{"formula": "Al3B2Sb5", "sg": "I-4m2", "xc": "HSE06", "calculated smallest direct gap [eV]": 0.762}
{"formula": "CdZn3SnO6", "sg": "R3m", "xc": "PBEsol", "remark": "without LO-TO splitting", "highest phonon wavenumber at q = 0 (without LO–TO splitting) [1/cm]": 595}
{"formula": "bcc nickel", "experiment": "Ni (Fm-3m): volume 10.94 Å³/atom (diffraction)", "xc": "LDA", "cell volume per atom [Å3/atom]": 10}
{"formula": "Cr2GaN", "sg": "R3m", "case": "NSP calculation", "xc": "AM05", "remark": "doubtful: it includes the strain energy of another functional's geometry", "E − E(FM start) [meV per Cr atom]": 0.08}
{"formula": "NaZnSb", "sg": "P4/nmm", "case": "+1.5% biaxial strain in the (001) plane", "experiment": "unstrained NaZnSb (P4/nmm): volume 24.61 Å³/atom (diffraction)", "xc": "r2SCAN", "cell volume per atom [Å3/atom]": 25}
{"formula": "Zr3PtPdNiSi3", "sg": "P-62m", "xc": "MACE-MPA-0 (machine-learned potential)", "elastic stiffness constant C44 [GPa]": 68.56, "Poisson's ratio (Hill)": 0.346, "aggregate compressional wave velocity VP [km s⁻¹]": 5.387, "transverse wave speed cT in a polycrystalline solid [km s⁻¹]": 2.616, "elastic-constant Debye temperature TD [K]": 345.1}
{"formula": "zirconium digermanide", "sg": "P6222", "xc": "PBEsol", "D(E) averaged from about 0.2 eV below to about 0.2 eV above EF [states/eV per atom]": 0.398, "isotropic shear modulus μ (Hill approximation) [GPa]": 90.06, "VRH Young's modulus [GPa]": 218.2, "elastic stiffness constant C11 [GPa]": 253.6, "elastic stiffness constant C12 [GPa]": 57.08, "elastic stiffness constant C13 [GPa]": 48.20}
{"formula": "PdSn3", "sg": "Cmce", "experiment": "volume 22.60 Å³/atom (diffraction)", "xc": "r2SCAN", "cell volume per atom [Å3/atom]": 23}
{"formula": "ε1-copper germanide", "case": "-1% uniaxial deformation along [100]", "xc": "r2SCAN", "cell volume per atom [Å3/atom]": 12}
{"formula": "Sn2Ge4SeTe5", "sg": "C2/m", "xc": "SevenNet-0 (machine-learned potential)", "isotropic shear modulus μ (Hill approximation) [GPa]": 25.60, "VRH Young's modulus [GPa]": 62.19, "Poisson's ratio (Hill)": 0.215, "aggregate compressional wave velocity VP [km s⁻¹]": 3.409, "transverse wave speed cT in a polycrystalline solid [km s⁻¹]": 2.054, "elastic-constant Debye temperature TD [K]": 221.7}
{"formula": "KYNiCl6", "sg": "P312", "xc": "PET-OMat-S (machine-learned potential)", "min. optical phonon freq. at Γ (imag. as negative) [1/cm]": 49.66}
{"formula": "Au9In4", "sg": "P-43m", "experiment": "a = 9.829 Å (Al4Cu9 type), density 15.6 g/cm³ (Al4Cu9 type)", "xc": "r2SCAN", "unit-cell parameter a [Å]": 9.942, "crystal density [g/cm³]": 15.08, "mean nearest-neighbor separation [Å]": 2.819, "minimum first-shell coordination distance d_min of In [Å]": 2.810, "d_max from In to its first coordination shell [Å]": 3.199}
{"formula": "LaRhIn4Si2", "sg": "P4/mmm", "xc": "HSE06", "E_form [eV per atom]": -0.4}
{"formula": "MnGeCl4", "sg": "C2/m", "xc": "r2SCAN+rVV10", "cell volume per atom [Å3/atom]": 24}
{"formula": "Cr3Ir7", "sg": "C2/m", "xc": "PBEsol", "calculated energy band gap [eV]": 0.0}
{"formula": "LiSeAsS", "sg": "Cm", "case": "biaxially strained by +1% in the (100) plane", "xc": "MN12-SX", "absorption edge at α = 10 μm⁻¹ [eV]": 1.138, "spectral reflectance at 589 nm [%]": 34.48, "RI at 589 nm": 2.679, "589 nm extinction coefficient": 1.680, "RI at 193 nm": 2.011, "193 nm extinction coefficient": 1.360}